DFT results

## rhombohedral KNCO (space group No. 160)
DFT-PBEsol results
remark: without LO-TO splitting
highest phonon wavenumber at q = 0 (without LO–TO splitting): 2232 cm-1

## cubic RbF (rubidium fluoride) (space group No. 225), uniaxially strained by +1% along [110]
DFT (LDA) results
remark: without LO-TO splitting
highest phonon wavenumber at q = 0 (without LO–TO splitting): 175 cm-1
observed: unstrained RbF (Fm-3m): highest zone-centre phonon 156 cm⁻¹ (far-infrared reflection)

## trigonal HfSi4C5 (space group No. 156)
GFN1-xTB (tight binding) results
remark: without LO-TO splitting
highest phonon wavenumber at q = 0 (without LO–TO splitting): 855 cm-1

## trigonal ordered In0.5Ga0.5P (space group No. 156), biaxial ε∥ = -2.4%, (0001) plane
GFN1-xTB (tight binding) results
remark: without LO-TO splitting
highest phonon wavenumber at q = 0 (without LO–TO splitting): 354 cm-1
observed: unstrained In0.5Ga0.5P (alloy, F-43m): highest zone-centre phonon 372 cm⁻¹ (infrared transmission)

## trigonal Sc3AlIn2N6 (scandium aluminum indium nitride) (space group No. 157)
DFT-PBEsol results
remark: without LO-TO splitting
highest phonon wavenumber at q = 0 (without LO–TO splitting): 642 cm-1

## 3R-GaSe, (0001) in-plane biaxial strain of +1.5%, no out-of-plane cell relaxation
rVV10 results
remark: without LO-TO splitting
highest phonon wavenumber at q = 0 (without LO–TO splitting): 280 cm-1
observed: unstrained GaSe (γ, R3m): highest zone-centre phonon 307.4 cm⁻¹ (single crystal, 298 K, A1 mode, Raman scattering)

## orthorhombic HfSnO4 (hafnium tin oxide) (space group No. 65), uniaxially strained by -0.5% along [001]
PET-OMat-S (machine-learned potential) results
remark: without LO-TO splitting
highest phonon wavenumber at q = 0 (without LO–TO splitting): 738 cm-1

## Mg2SSe (space group Pmn21)
revPBE results
remark: without LO-TO splitting
highest phonon wavenumber at q = 0 (without LO–TO splitting): 333 cm-1

## WMoO6 (space group P4mm), -2.4% biaxial strain in the (001) plane
DFT-PBEsol results
remark: without LO-TO splitting
highest phonon wavenumber at q = 0 (without LO–TO splitting): 1082 cm-1

## Ni2OSe (space group R-3m)
PET-OMat-S (machine-learned potential) results
remark: without LO-TO splitting
highest phonon wavenumber at q = 0 (without LO–TO splitting): 344 cm-1

## Al2AsSb (space group P-4m2)
LAK results
remark: without LO-TO splitting
highest phonon wavenumber at q = 0 (without LO–TO splitting): 364 cm-1

## rhombohedral GeBi2Se2Te2 (space group No. 160)
rVV10 results
remark: without LO-TO splitting
highest phonon wavenumber at q = 0 (without LO–TO splitting): 175 cm-1

## trigonal Se (space group P3221), at 2 GPa
PBE+D3 results
remark: without LO-TO splitting
highest phonon wavenumber at q = 0 (without LO–TO splitting): 202 cm-1
observed: Se (trigonal, P3121) at ambient pressure: highest zone-centre phonon 237 cm⁻¹ (A1 Raman)

## w-BN (space group No. 186), pressure: 2 GPa
DFT (LDA) results
remark: without LO-TO splitting
highest phonon wavenumber at q = 0 (without LO–TO splitting): 1137 cm-1
observed: BN (hexagonal, AA' stacking, P63/mmc) at ambient pressure: highest zone-centre phonon 1366 cm⁻¹ (Raman spectroscopy)

## ordered In0.5Ga0.5S0.5Se0.5, sheet, under an in-plane biaxial strain of +0.75%
DFT-PBE results
remark: without LO-TO splitting
highest phonon wavenumber at q = 0 (without LO–TO splitting): 297 cm-1

## wurtzite AlSb, (0001) in-plane biaxial strain of +2.4%, no out-of-plane cell relaxation
DFT-PBEsol results
remark: without LO-TO splitting
highest phonon wavenumber at q = 0 (without LO–TO splitting): 305 cm-1
observed: unstrained AlSb (F-43m): highest zone-centre phonon 319 cm⁻¹ (infrared reststrahlen reflectivity)

## rock-salt HfC (space group Fm-3m), +1% biaxial strain in the (001) plane, other dimensions held
DFT-PBEsol results
remark: without LO-TO splitting
highest phonon wavenumber at q = 0 (without LO–TO splitting): 453 cm-1

## Hg2Zn2S3Se (space group P3m1)
Stillinger-Weber (force field) results
remark: without LO-TO splitting
highest phonon wavenumber at q = 0 (without LO–TO splitting): 447 cm-1

## Y2Sc3AlN6 (space group Cm)
MACE-MPA-0+D3(BJ) (machine-learned potential) results
remark: without LO-TO splitting
highest phonon wavenumber at q = 0 (without LO–TO splitting): 654 cm-1

## rhombohedral ordered In1.5Al0.5PBi (space group No. 160)
SevenNet-l3i5 (machine-learned potential) results
remark: without LO-TO splitting
highest phonon wavenumber at q = 0 (without LO–TO splitting): 311 cm-1

## thortveitite-type In2Ge2O7
DFT-PBEsol results
remark: without LO-TO splitting
highest phonon wavenumber at q = 0 (without LO–TO splitting): 979 cm-1

## orthorhombic BaCaAsI (space group No. 25)
DFT-PBE results
remark: without LO-TO splitting
highest phonon wavenumber at q = 0 (without LO–TO splitting): 224 cm-1

## Li2TaNbO6 (space group P4/mmm)
MACE-MPA-0 (machine-learned potential) results
remark: without LO-TO splitting
highest phonon wavenumber at q = 0 (without LO–TO splitting): 895 cm-1

## RuIr3Sn4 (space group R3)
PET-OMat-S (machine-learned potential) results
remark: without LO-TO splitting
highest phonon wavenumber at q = 0 (without LO–TO splitting): 194 cm-1